Calculated properties

Q: What does DFT-HSE06 give for HfO2 in Pca21?
A: The calculated lowest direct bandgap is 6.200 eV.
When HfO2 (monoclinic, P21/c) is measured, the smallest direct gap is 5.61 eV (powder, 300 K, diffuse reflectance).

Task: estimate the r2SCAN+rVV10 result for ordered W₀.₂₅Mo₀.₇₅O₃ in No. 6 (under biaxial strain of +1.2% in the (001) plane).
Answer: calculated lowest direct bandgap 2.961 eV